DFT results

r2SCAN predicts that BaAu2AgZn2 (space group P-3m1, trigonal) has a resistivity ρ at 300 K of 16 μΩ cm.

PBEsol gives scheelite-type CaMoO4 ((110) biaxial strain, ε = +3%) (remark: without LO-TO splitting) a highest phonon wavenumber at q = 0 (without LO–TO splitting) of 876 cm⁻¹. Measurements on unstrained CaMoO4 (I41/a) find a highest zone-centre phonon of 877 cm⁻¹ (Raman spectroscopy).

r2SCAN+rVV10 predicts that MgTi4SnC2 (space group P-6m2, hexagonal) has a ΔEf of -0.7 eV atom⁻¹.

rev-vdW-DF2 predicts that Sc2PSe (space group P4/mmm, tetragonal) has a V/N of 19 A^3/atom.

LAK gives Hf2CN (space group I4_1/amd, tetragonal) a V/N of 12 A^3/atom.

MS-PBEl predicts that SrCu2 (space group Fd-3m, cubic) has an electronic density of states near the Fermi level (within about 0.2 eV) of 0.687 states/eV per atom.

r2SCAN gives ordered Mg0.2Cd0.4Zn0.4O (space group Imm2, orthorhombic) a shear sound speed (polycrystalline) of 2.217 km/s and a Debye temperature ΘD from the average sound velocity of 314.2 K.

PBEsol gives LuMgNO (space group P4/mmm, tetragonal) a wavenumber of the lowest-lying optical phonon at the Brillouin zone centre (negative if imaginary) of 151.4 cm⁻¹.

PET-OMAD-S (machine-learned potential) predicts that TiMoCN (space group R-3m, rhombohedral) (remark: without LO-TO splitting) has a highest phonon wavenumber at q = 0 (without LO–TO splitting) of 673 cm⁻¹.

r2SCAN gives V2GaC (space group P6_3/mmc, hexagonal) (+2.4% [11-20] uniaxial strain) a wavenumber of the lowest-lying optical phonon at the Brillouin zone centre (negative if imaginary) of 99.19 cm⁻¹.

PBEsol+DMFT predicts that Cr3N2 (space group R-3m, rhombohedral) has a largest screened d-shell local moment in the paramagnetic phase of 2.476 Bohr magnetons and a largest instantaneous d-shell magnetic moment of 2.833 Bohr magnetons.

HSE06 predicts that ordered Sc0.25In0.5Al0.25N (space group P2/m, monoclinic) has a computed electronic band gap of 2.0 eV.

r2SCAN predicts that Cd3SSeTe (space group Imm2, orthorhombic) (cell parameters taken from Hg3SSeTe) (remark: without LO-TO splitting) has a highest phonon wavenumber at q = 0 (without LO–TO splitting) of 237 cm⁻¹.

PBEsol predicts that L12 TiZn3 has a crystallographic density Dx of 7.113 g/cm^3, a mean nearest-neighbour distance of 2.721 Å, a length of lattice vector a of 3.848 Å and a mean Ti-site bond distance (CN = 12) of 2.721 Å. Experiment gives it a = 3.94 Å (L1_2).

r2SCAN gives Zr3Nb2MoN6 (space group P3m1, trigonal) (remark: doubtful) a resistivity ρ at 300 K of 151 μΩ cm.

LDA gives Ti3N4 (space group C2/m) a wavenumber of the lowest-lying optical phonon at the Brillouin zone centre (negative if imaginary) of 155.9 cm⁻¹.